Simulation summary

As measured, Ti2Ag (I4/mmm) has a formation enthalpy of -6.901 kJ/mol (powder, direct synthesis calorimetry).
Task: estimate the DFT-LDA result for Ti2Ag (I4/mmm) (remark: doubtful: it includes the strain energy of another functional's geometry).
Answer: formation energy -0.1 eV atom⁻¹